First-principles data

With LDA, we obtain for Ti2Ag (P63/mmc) an electronic DOS in a window of about ±0.2 eV centered on the Fermi energy of 1.829 states/eV per atom and a highest spin moment of any atom of 0.000 μB.

With PET-MAD-S 1.6 (machine-learned potential), we obtain for C1 N2 V1 W2 (P3m1) a lowest optical phonon frequency at Γ (imaginary shown as negative) of 103.4 cm⁻¹.

Calculations on Nb1 W5 (Cmmm) with PBEsol yield a volume per atom of 15.9 Å³/atom.

With PET-MAD-S 1.6 (machine-learned potential), we obtain for C1 Ge5 Si10 (P1) a modulus of rigidity (Hill average) of 57.81 GPa and a VRH-averaged elastic modulus E of 142.8 GPa.

Calculations on Li1 S3 Sb1 (R3c) with PET-OMAD-S (machine-learned potential) yield a bulk elastic modulus of 49 GPa.

Calculations on lonsdaleite-type Sn (biaxial ε_∥ = -3%, (11-20) plane) with GFN1-xTB (tight binding) yield a volume per atom of 33.5 Å³/atom. Experiment gives unstrained Sn (I41/amd) a volume of 27.05 Å³/atom (diffraction).

With PBEsol, we obtain for ordered Sc0.25Ga0.25Al0.5N (P3m1) a c13 of 114.1 GPa, a c33 of 290.9 GPa, a c44 of 50.93 GPa, an isotropic Poisson ratio (VRH) of 0.319, a polycrystalline longitudinal elastic wave velocity v_l of 8.303 km/s and a polycrystalline shear wave velocity of 4.285 km/s.

Calculations on N2 Nb1 V1 (Pmma) (biaxial ε_∥ = +0.5%, (010) plane) with MACE-MPA-0 (machine-learned potential) yield a volume per atom of 9.8 Å³/atom.

With GFN1-xTB (tight binding), we obtain for Pt2 S8 Sn1 Ti1 (C2/m) (remark: doubtful: it relaxed to a cell whose proportions differ from the given one's by over 8%) a m_h* (harmonic average over directions) of 0.674 m_0.

Calculations on Ca2MgPbGe2 (P-4m2) with revPBE yield a volume per atom of 29.8 Å³/atom.

With PBE+D3(BJ), we obtain for Nb1 S8 Sn2 W1 (P3m1) a computed electronic band gap of 0.00 eV.

Calculations on Na3ZnYSe4 (P-43m) with HSE06@PBE yield a computed electronic band gap of 2.31 eV.

With PW91, we obtain for Cd4 Mg1 S6 Zn1 (P3m1) a m_h* (harmonic average over directions) of 0.463 m_0.

Calculations on N8 Si5 Zr1 (I-4) (biaxial ε_∥ = -0.75%, (001) plane) with PET-OMAD-S (machine-learned potential) yield a volume per atom of 10.5 Å³/atom.

Calculations on Au1 Cl1 (P42/ncm) with vdW-DF-C09 (remark: without LO-TO splitting) yield a maximum zone-center phonon frequency (no LO-TO splitting) of 341 cm⁻¹.

With LDA, we obtain for Ga2 Ni1 Ru1 (P4/mmm) a ΔH_f of -0.40 eV/atom.